Simulation summary

1. C3GeSi6 [Cm], Ga substituting for C (site 1 of 3), 1 in 9: PBEsol substitution energy 0.64 eV
2. Rb2S3 (100) surface [Cmc21, No. 36], 3.8 Å thick film: HSE06@PBE computed Eg (direct) 2.578 eV
3. ScInN2 (11-20) surface [P3m1, No. 156], 7.1 Å thick film: PW91 computed Eg (direct) 1.486 eV
4. Ge2SbAlTe5 [P3m1, No. 156], P_Te defect (next to 6 Ge), substituted fraction x = 1/20: rev-vdW-DF2 substitution energy 0.69 eV
5. InGaN2 [P-4m2]: GFN1-xTB (tight binding) elastic Debye temperature θD 350.1 K
6. YAlO3 [R-3c, No. 167], Zn_Al defect, substituted fraction x = 1/8: PBE total spin moment ms of the cell 0.999 μ_B, largest on-site spin moment 0.112 μ_B
7. rutile-type IrO2 (110) surface, 9.5 Å thick film: PBEsol workfunction 5.96 eV
8. HfTi3Si8 [Amm2, No. 38], In_Si defect (next to 2 Hf, 6 Si and 4 Ti), doped with 6.25% indium: revPBE DOS near EF (about ±0.4 eV) 0.290 states/eV per atom
9. Ti3NbN4 [P4/mmm, No. 123], neutral V_N defect (next to 1 Nb and 5 Ti), supercell size: 32 atoms, reference: pure elements: PBE defect formation enthalpy ΔHf 2.33 eV
10. ZnIn6GeN8 [P3m1, No. 156], neutral V_N defect (site 4 of 4), supercell size: 32 atoms: PBE computed electronic gap between occupied and empty levels 0.000 eV
11. MoSSe [P-3m1, No. 164], 2D slab, 5 monolayers: HSE06@PBE (remark: doubtful) ionization energy 4.73 eV
12. CoNi2Al3 (100) surface [Cmmm, No. 65], 6.1 Å thick film: PBE DOS near EF (about ±0.2 eV) 0.505 states/eV per atom
13. WMoSe4 [P-3m1, No. 164], Sb_Se defect (site 2 of 4), substituted fraction x = 1/24: LDA (remark: doubtful: it includes the strain energy of another functional's geometry) substitution energy 2.27 eV
14. GeBiSbTe4 [R3m, No. 160], neutral V_Sb defect, supercell size: 28 atoms: rev-vdW-DF2 mean outward displacement of first-shell atoms from the defect site -0.042 angstrom, displacement d_max of the most displaced host atom 0.291 angstrom
15. Si2CGe [R3m, No. 160]: vdW-DF-cx (remark: doubtful: it includes the strain energy of another functional's geometry) formation energy 0.35 eV/atom
16. orthorhombic IrSi (001) surface, 6.3 Å thick film: PBE workfunction 4.95 eV; vs lab value: IrSi (Pnma): work function = 5.08 eV (photoemission in UHV)
17. Ge3Si3N8 [P-6]: HSE06 computed largest spacing between adjacent energy levels near the Fermi level 4.831 eV, computed electronic gap between occupied and empty levels 4.831 eV
18. LaTaO4 [I-4m2]: r2SCAN volume per atom 16.2 Å3/atom; vs lab value: LaTaO4 (Cmc21): volume = 13.70 Å³/atom (diffraction)
19. ZrSn2S3Se3 [Cm, No. 8], 2D slab, 1-layer-thick film: rev-vdW-DF2 formation energy -0.68 eV/atom
20. CuZnSSe [P3m1, No. 156]: PBE+D4 DOS near EF (about ±0.2 eV) 0.485 states/eV per atom, mean Fermi velocity ⟨vF⟩ 3.851 10⁵ m/s
21. Pt4Pd (100) surface [C2/m, No. 12], 8.0 Å thick film: PBEsol γ_surf 2.18 J/m²
22. ZrB2, (11-20)-cut slab, about 9 Å thick, with hafnium in place of the outermost zirconium: LDA workfunction 4.52 eV
23. L12 AuCu3 (111) surface [Pm-3m, No. 221], 12.9 Å thick film: PBE computed band gap 0.00 eV; vs lab value: bulk AuCu3 (Pm-3m): band gap = 0 eV (a metal, no gap)
24. α-quartz SiO2 [P3221], (0001) surface, 10.9 Å film: SevenNet-l3i5 (machine-learned potential) γ_surf 2.19 J/m²; vs lab value: SiO2 (quartz, P3121): mean surface energy = 0.78 J/m² (powder)